DFT (LDA) gives NiSi [Pmmn] a mean density of states in a window of roughly ±0.2 eV centred on E_F of 0.273 states/eV per atom and a mean Fermi velocity ⟨v_F⟩ of 5.893 10⁵ m/s. r2SCAN+D3(BJ) gives ordered Hf0.25Zr0.25Ti0.5Se2 [#156] (biaxial ε_∥ = -1%, (0001) plane) a cell volume per atom of 23.2 Å^3/atom. PBE+U predicts that K2MnNiO3 [#19] has a highest spin moment of any atom of 4.540 Bohr magnetons. DFT (PBEsol) gives Ge3N4 [P31c] (-1.5% biaxial strain in the (11-20) plane) (remark: doubtful) a strain-induced change in total energy of 5.943 meV per atom. As measured, unstrained Zr0.5Ti0.5O2 (alloy, Pbcn) has a band gap of 3.65 eV (diffuse reflectance at room temperature). DFT (LDA) predicts that ordered Zr0.5Ti0.5O2 [#8] (+1.6% strain along [010], no Poisson relaxation) has a computed direct band gap of 3.222 eV. DFT (PBEsol) gives α-quartz germanium dioxide (at a pressure of 3 GPa) a lowest optical-branch frequency at the BZ center (negative for an imaginary mode) of 125.6 cm^-1. SevenNet-l3i5 (machine-learned potential) gives Mn2OS [#11] (biaxial ε_∥ = -1.6%, (100) plane) (remark: doubtful: it relaxed to a cell whose proportions differ from the given one's by over 8%) a cell volume per atom of 15.5 Å^3/atom. DFT (LDA) gives CuSnO2 [P4mm] (remark: doubtful: it relaxed to a cell whose proportions differ from the given one's by over 8%) a cell volume per atom of 13.7 Å^3/atom. PET-OMat-S (machine-learned potential) predicts that Hf4Si3Ge [P2/m] has a lowest optical-branch frequency at the BZ center (negative for an imaginary mode) of -77.09 cm^-1. PET-MAD-S 1.6 (machine-learned potential) gives Ni2AgSn [#225] (-3% strain applied along the [111] axis) a strain-induced change in total energy of 8.369 meV per atom and an applied uniaxial stress (σ > 0 for tension) of -6.577 GPa. DFT (PBEsol) predicts that a sheet of GeBrI (remark: doubtful) has an E_vac − E_VBM of 6.29 eV. RPBE predicts that ordered Zr0.25Ti0.75Si [#36] (biaxial ε_∥ = +3%, (100) plane) has a computed electronic band gap of 0.00 eV.